Calculated properties

Measurements on CuSO4 (Pnma) find a refractive index of 1.733 (at 589 nm, 298 K). Within HSE06 hybrid DFT, chalcocyanite (copper(II) sulfate) (at the r2SCAN-D3 optimized geometry) (remark: on the structure from r²SCAN+D3, of the electrons alone, at long wavelengths) is found to have a refractive index (RI) of 1.74 and a birefringence Δn of 0.0207.

In experiments on ScCu (Pm-3m), the volume is 17.26 Å³/atom (diffraction). CsCl-type ScCu was studied in revTPSS, where its volume equals 16.7 Å3/atom.

Experimentally, Mn3O4 (I41/amd) has a = 5.75, c = 9.42 Å (tetragonal). Within PBE0, α-trimanganese tetraoxide is found to have an a of 5.744 Å and a lattice parameter c of 9.525 Å.

Within BLYP, double perovskite Sr$_2$YbNbO$_6$ is found to have a m$_{spin}$(Yb) of 0.83 μ_B.

Within r2SCAN meta-GGA, cubic Pd$_2$HfGa [Fm$\bar{3}$m] is found to have an E$_{form}$ of -0.74 eV atom⁻¹.

Within r²SCAN+D4, monoclinic KLuW$_2$O$_8$ (KLuW) [C2/c] (remark: without LO-TO splitting) is found to have a highest phonon wavenumber at q = 0 (without LO–TO splitting) of 944 cm-1.

In experiments on Mn2O3 (ζ, perovskite, P-1), the band gap is 0.45 eV (direct). Mn2O3 [Pbca] was studied in r²SCAN+U, where its calculated direct band gap equals 0.11 eV.

Within HSE06 hybrid DFT, orthorhombic BaSO$_4$ (barium sulfate) [Pnma] is found to have an elastic modulus C$_{33}$ of 100 GPa, an elastic modulus C$_{44}$ of 3.7 GPa and an elastic modulus C$_{66}$ of 19.3 GPa.

Experiment gives CaCl2 (Pnnm) a band gap of 10.5 eV (single crystal, XPS and quantum yield). Within optB88-vdW, orthorhombic calcium chloride [Pnnm] is found to have a calculated energy gap of 5.41 eV.

Experimentally, Al (Fm-3m) has a bulk modulus of 75 GPa (pure, soft). Within DFT-LDA, Al (aluminum) is found to have a bulk elastic modulus of 85 GPa.

Experimentally, AgGaSe2 (I-42d) has a = 5.985, c = 10.9 Å (chalcopyrite, 298 K). Within DFT-LDA, chalcopyrite AgGaSe2 [I-42d] is found to have an a of 5.836 Å and a lattice parameter c of 11.023 Å.

L12 trinickel aluminide was studied in LAK, where its volume equals 11.5 Å3/atom.

Experiment gives CuAs2O4 (P42/mbc) a = 8.57 Å (trippkeite, X-ray powder diffraction). Within revTPSS, trippkeite copper(II) metaarsenite is found to have an a of 8.770 Å and a lattice parameter c of 5.558 Å.

In the lab, Cs2CdGe3S8 (P212121) shows a band gap of 3.38 eV (orthorhombic). Within r2SCAN meta-GGA, orthorhombic Cs$_2$CdGe$_3$S$_8$ [P2$_1$2$_1$2$_1$] is found to have a calculated direct band gap of 2.77 eV.

MnWO4 [P2/c] was studied in r2SCAN meta-GGA, where its elastic modulus C$_{33}$ equals 278 GPa, its elastic modulus C$_{44}$ equals 67.6 GPa and its elastic modulus C$_{66}$ equals 38.8 GPa.

Within revPBE, perovskite yttrium orthoferrite (remark: without LO-TO splitting) is found to have a highest phonon wavenumber at q = 0 (without LO–TO splitting) of 536 cm-1.